Computed values

Q: What does r2SCAN+rVV10 give for tetragonal Ag2HgSnSe4 in No. 82?
A: The volume is 27.7 Å3/atom.
As measured, Ag2HgSnSe4 (Pmn21) has a volume of 27.13 Å³/atom (diffraction).

Q: What does DFT-r2SCAN give for orthorhombic CuCo2VS4 in No. 35?
A: The volume is 18.9 Å3/atom.

Q: What does DFT-r2SCAN give for monoclinic K2Na4Ir2O7 in No. 12?
A: The volume is 16.2 Å3/atom.

Task: estimate the DFT-PBE result for hexagonal Re3Os4Pd in No. 187.
Answer: volume 14.5 Å3/atom